Calculated properties

compound  space group  case  theory  volume [Å³/atom]  measured
MgSn2ZnTe4  No. 12  -  GGA-PBEsol  27.6  -
Mg2ZnTe3  No. 193  -  SCAN  27.5  -
Ti2V2Au  I4/mmm  -  GAM  15.8  -
CaLa2Al2  No. 65  -  PET-MAD-S 1.6 (machine-learned potential)  31.5  -
Au2Cu  No. 139  -  EAM (force field)  15.3  -
La3LuO6  P3m1  at 20 GPa  GGA-PBEsol  13.3  -
LiTaIrIn  No. 216  -  GGA-PBEsol  15.5  -
Co3Nb2O8  No. 2  -  GGA-PBEsol  10.6  -
AgIBr6  No. 225  -  r²SCAN  40.0  -
1T-TaTe2  No. 164  -  rVV10  28.2  TaTe2 (C2/m): volume 26.32 Å³/atom (diffraction)
CaMg2Bi2  P-3m1  -0.75% biaxial strain in the (0001) plane  LDA  28.3  unstrained CaMg2Bi2 (P-3m1): volume 29.57 Å³/atom (173 K, diffraction)
In2Al5P3As4  No. 160  -  r2SCAN+D4  23.1  -